Computed values

| Crystal | Space group | Case | experimental value | Theory | Remark | Result |
|---|---|---|---|---|---|---|
| SnGa2Te4 (tin gallium telluride) | I-4m2, tetragonal | at 4 GPa | - | GGA-PBE | - | lattice constant a 5.841 Å; lattice constant c 11.32 Å; density 6.608 g/cm³; mean distance to the nearest neighbour 2.801 Å; mean distance from the Ga site to its 6 nearest neighbours 2.875 Å |
| antifluorite Li2Te | Fm-3m | at 6 GPa | - | HSE06@PBE | - | calculated smallest direct gap 4.778 eV |
| sillimanite (Al2SiO5) | - | -0.8% biaxial strain in the (100) plane | unstrained Al2SiO5 (Pnma): volume = 10.35 Å³/atom (diffraction) | rigid-ion Morse (force field) | - | volume 10.0 Å³ per atom |
| CsCl-type MgAu | - | - | - | r2SCAN meta-GGA | - | bulk modulus 93 GPa |
| Ge2Si | I-4m2, tetragonal | - | - | r2SCAN meta-GGA | without LO-TO splitting | top optical phonon 408 cm⁻¹ |
| MnVCS | P3m1, trigonal | - | - | GGA-PBEsol | - | volume 10.5 Å³ per atom |
| Re-Fe-Pd compound Re3Fe3Pd2 | Amm2, orthorhombic | - | - | MACE-MPA-0 (machine-learned potential) | - | bulk modulus 199 GPa |
| Gd3GaP3 (gadolinium gallium phosphide) | Pnma, orthorhombic | - | - | PBE+U | - | lattice constant a 11.51 Å; lattice constant b 3.878 Å; lattice constant c 14.40 Å |
| ZrTiSi4 (zirconium titanium silicide) | Amm2, orthorhombic | -1.2% biaxial strain in the (001) plane | - | r2SCAN meta-GGA | - | calculated band gap 0.00 eV |
| CuNi4FeS8 (copper nickel iron sulfide) | F-43m, cubic | +2% uniaxial strain along [111] | - | GGA-PBEsol | - | calculated band gap 0.00 eV |
| Cs2AuSbCl6 | P4/mmm, tetragonal | - | - | PET-MAD-S 1.6 (machine-learned potential) | - | lowest optical phonon at the zone centre (negative if imaginary) -53.97 cm⁻¹ |
| CsLiZnF4 (cesium lithium zinc fluoride) | P4/mmm, tetragonal | at 6 GPa | - | GGA-PBE | - | mean electron mass 0.54 electron masses |
| Ir-Pt-Co-Al compound IrPtCoAl3 | P4mm, tetragonal | -1.6% uniaxial strain along [100] | - | GGA-PBEsol | - | volume 13.0 Å³ per atom |
| Sc5InN6 (scandium indium nitride) | C2/m, monoclinic | - | - | PET-MAD-S 1.6 (machine-learned potential) | - | volume 11.5 Å³ per atom |
| MnPtCoPd | P4mm | on the lattice of MnFeCoPd | - | GGA-PBEsol | - | mean distance to the nearest neighbour 2.500 Å; mean distance from the Pt site to its 8 nearest neighbours 2.532 Å |
| NaCl-type SnSe | - | - | - | r²SCAN+rVV10 | doubtful: it includes the strain energy of another functional's geometry | energy relative to the Pnma structure 26.94 meV/atom |